We ran r²SCAN on the (103) surface of Ta3W (P4/mmm) and found that its work function is 4.5 eV. We ran r2SCAN+rVV10 on Au3 P5 W2 (Pmn2_1) and found that its density is 11.57 g/cm³, its energy above competing phases is 117 meV/atom, its cohesive energy is 4.76 eV/atom and its states at Fermi level is 0.19 per eV per atom. When Bi2 Pd2 Sn1 (Pnma) is calculated with r2SCAN+rVV10, the volume is 23 Å³ per atom. We ran r2SCAN+rVV10 on Ni3TiTe5 (R-3m) and found that its volume is 22 Å³ per atom. We ran r²SCAN on Ge1 K1 Nb1 O6 Sr1 (P4/nmm) and found that its shear modulus is 122 GPa and its Young's modulus is 302 GPa. We ran r2SCAN+rVV10 on In2 S5 Sn2 (P-3m1) and found that its net moment is 0.0 μB per atom. When D019 Fe3Ge is calculated with r²SCAN, the largest atomic moment is 2.67 μB, the magnetisation is 1.81 T, the size of the spin polarisation at Fermi level is 25 % and the lead of parallel spins over the best other order is 66 meV per magnetic atom. Measurements on Fe3Ge (P63/mmc) find an ordered moment of 2 μB (hexagonal kagome, Mn3Sn type, for Fe) and a saturation moment per atom of 1.65 μB (hexagonal D0_19 (ε), 0 K). We ran r2SCAN+U on O16 P4 V5 Zn1 (C2/m) and found that its energy of formation is -2.4 eV per atom. When Ca2 O1 Te1 (Cmcm) is calculated with r²SCAN, the net moment is 0.0 μB per atom. When C1 Hf6 Zr2 (P-3m1) is calculated with r²SCAN, the density is 11.30 g/cm³, the energy above competing phases is 29 meV/atom, the cohesive energy is 6.59 eV/atom and the states at Fermi level is 0.61 per eV per atom. When Cr1 Mo2 O6 (Pnnm) is calculated with r2SCAN+U, the energy of formation is -2.1 eV per atom. When KCrVOS2 (Imma) is calculated with a test of r2SCAN's magnetic order (no splitting calculated) (remark: not an altermagnet, but too close in energy to one to be ranked), the mean altermagnetic splitting in HSE06 is 0.000 eV. We ran r2SCAN+rVV10 on Pt2Se (P-1) and found that its volume is 18 Å³ per atom. When a (12-32)-oriented surface of Fe1 Nd1 O3 (R-3c) is calculated with r2SCAN+U, the surface energy is 1.4 J/m². We ran r2SCAN+U on Al1 Fe1 O5 V1 (C2/c) and found that its volume is 12 Å³ per atom. We ran r²SCAN on Ag1 Al1 O2 (P6/mmm) and found that its energy of formation is -2.0 eV per atom. When S1 Te1 Zn2 (Cm) is calculated with the RPA on formation and cohesion (on r2SCAN's orbitals), the cohesive energy by the RPA is 2.56 eV per atom and the formation energy by the RPA is -0.77 eV per atom. When Hf1 Mn1 N2 (P6_3mc) is calculated with HSE06, the calculated band gap is 2.4 eV. We ran r²SCAN on As1 Pa2 S1 (P4/mmm) and found that its energy of formation is -1.4 eV per atom. We ran r²SCAN on Cu2WO6 (Pbcn) and found that its energy of formation is -1.3 eV per atom. We ran r²SCAN on Fe16 Hf3 In1 Ti4 (P-43m) and found that its energy of formation is -0.2 eV per atom. We ran r2SCAN+U on NiCoScF7 (Pna21) and found that its energy of formation is -3.1 eV per atom. We ran r²SCAN on a (001)-oriented surface of Co1 La1 Si1 (P4/nmm) and found that its surface energy is 0.4 J/m². When B4 F16 K1 Rb3 (P2_1/m) is calculated with r²SCAN, the energy of formation is -3.3 eV per atom. When Al1 Mg1 N3 Sr2 (P2_1/c) is calculated with r²SCAN, the net moment is 0.0 μB per atom. When the (01-15) surface of Cu2CrV3S8 (R-3m) is calculated with r2SCAN+rVV10, the surface energy is 0.9 J/m². We ran r²SCAN on Ba1 Cu3 Ga5 (I4mm) and found that its density is 7.10 g/cm³, its energy above competing phases is 103 meV/atom, its cohesive energy is 3.33 eV/atom and its states at Fermi level is 0.28 per eV per atom. We ran r²SCAN on LiYO2 (Pnma) and found that its calculated least direct gap is 5.33 eV. When S4 Sn1 Tl4 (C2/m) is calculated with r2SCAN+rVV10, the density is 7.52 g/cm³ and the cohesive energy is 3.30 eV/atom. Measurements on S4 Sn1 Tl4 (monoclinic, P21/c) find a density of 6.8 g/cm³ (calculated from X-ray cell). We ran HSE06 on Na2RuF6 (P42/mnm) and found that its calculated band gap is 2.7 eV. We ran r²SCAN on KGeSe3 (Cc) and found that its density is 3.75 g/cm³ and its cohesive energy is 3.18 eV/atom. We ran r2SCAN+DMFT at 600 K with a fixed double counting, paramagnetic on C2 Fe2 Nb1 (P-1) (double counting: fixed, bands: r2scan, kelvin: 600) and found that its paramagnet's gap by DMFT is 0.0 eV, its paramagnet's largest lasting local moment along one axis by DMFT is 0.49 μB and its largest instantaneous local moment along one axis by DMFT is 1.81 μB.